First-principles data

NaTaO3 [R-3] by PBE → E$_{f}$ -2.64 eV/atom [lab value: NaTaO3 (orthorhombic perovskite, Pnma): formation enthalpy = -1378 kJ/mol, or -2.856 eV/atom (powder, 298 K, oxide melt solution calorimetry with thermochemical cycle)]